Computed values

At the r2SCAN meta-GGA level, Pt3Ir2Co5 (space group P3m1) (+1.5% biaxial strain in the (0001) plane) shows a magnetic moment of 1.2 μB/atom.
According to r2SCAN+rVV10, C6H6 (space group Pbca) (+2.25% biaxial strain in the (010) plane, other dimensions held) has an electron effective mass of 1.76 mₑ.
According to HISS, CaGaAsO (space group P6₃mc) has a calculated E_g^dir of 3.049 eV, a hole effective mass m_h* harmonically averaged over directions of 0.240 mₑ, a Hill shear modulus of 41.31 GPa, a Young's modulus (Voigt–Reuss–Hill average) of 103.8 GPa, a C11 of 154.8 GPa and a C12 of 51.26 GPa.
At the r2SCAN meta-GGA level, Pd₃Ge (space group Pmmn) shows a formation enthalpy of -0.3 eV per atom.
At the r2SCAN meta-GGA level, BaCdAsF (space group P4/nmm) (-1.5% axial strain in the [001] direction) shows a hole effective mass m_h* harmonically averaged over directions of 0.425 mₑ.
At the r2SCAN+D3(BJ) level, In2Al4As5P (space group P3m1) (remark: doubtful: it includes the strain energy of another functional's geometry) shows a formation enthalpy of -0.5 eV per atom.
According to MACE-MPA-0+D3(BJ) (machine-learned potential), β-GaSe (space group P63/mmc) (+1% uniaxial strain along [11-20]) has an energy relative to the unstrained structure of 0.607 meV per atom and a σ (uniaxial, tension positive) of 0.775 GPa.
At the EV93 level, Na₃Mn₂BiO₆ (space group C2) (biaxial ε_∥ = +0.75%, (001) plane) shows a maximum spin magnetic moment on a single atom of 3.588 Bohr magnetons.
According to PET-MAD-S 1.6 (machine-learned potential), K₃BSb₂ (space group C2/c) has a Hill shear modulus of 6.83 GPa, a Young's modulus (Voigt–Reuss–Hill average) of 17.73 GPa, a Hill-averaged Poisson ratio of 0.298, a v_L (polycrystal) of 2.928 km s⁻¹, an isotropic aggregate V_S of 1.571 km s⁻¹ and a Debye temperature derived from elastic moduli of 156.5 K.
According to r2SCAN meta-GGA, ZrGe5As8 (space group I-4) has a theoretical density of 5.569 g/cc, a mean nearest-neighbor separation of 2.471 Å, a lattice parameter a of 9.258 Å, a cell parameter along the c axis of 7.332 Å and a mean bond length between the As site and its 3 nearest neighbours of 2.539 Å.
At the r2SCAN+rVV10 level, Ti3Ag (space group Pm-3m) shows a formation enthalpy of 0.1 eV per atom.
According to GGA-PBEsol, Au₄CuGa (space group Cmmm) has a min. optical phonon freq. at Γ (imag. as negative) of 62.60 cm^-1.
At the DFT-LDA level, Ca2Sc3S6 (space group C2/m) shows a N(E) within ~0.4 eV of E_F of 0.315 states/eV per atom.
At the HSE06 hybrid DFT level, strontium zinc oxide (SrZnO₂) (space group Cmcm) shows a calculated E_g^dir of 3.770 eV. In the lab, SrZnO2 (Pnma) shows a band gap of 3.95 eV (nanostructure, optical absorption edge).
At the GGA-PBEsol level, BaSiCl₆ (space group Fm-3m) shows a Hill-averaged Poisson ratio of 0.361.
According to DFT-LDA, Sr₂HfTiO₆ (space group P4/mmm) (at a pressure of 2.5 GPa) has an average volume per atom of 12 Å^3/atom.
According to GLLB-SC, PbTiGeO₅ (space group C2/c) has a calculated E_g^dir of 3.332 eV.
At the rSCAN level, Ti₂CrRu (space group Fm-3m) shows a magnetic moment of 0.4 μB/atom.
At the r2SCAN meta-GGA level, Au₇Ge (space group Fm-3m) shows an average volume per atom of 18 Å^3/atom.
According to PET-OMat-S (machine-learned potential), K₂GeBr₃Cl₂I (space group Cm) has an average volume per atom of 34 Å^3/atom.
According to SevenNet-l3i5 (machine-learned potential), Ir5Pt (space group Cmmm) has an average volume per atom of 15 Å^3/atom.
According to HSE06 hybrid DFT, Ti₃MoCo₂Si₂Ge (space group Ima2) (remark: doubtful: it includes the strain energy of another functional's geometry) has a formation enthalpy of -0.6 eV per atom.
At the GGA-PBEsol level, NiZn₂In (space group P6₃/mmc) shows a formation enthalpy of -0.1 eV per atom.
According to PET-MAD-S 1.6 (machine-learned potential), Si₄CN₃ (space group Cmmm) has an average volume per atom of 9 Å^3/atom.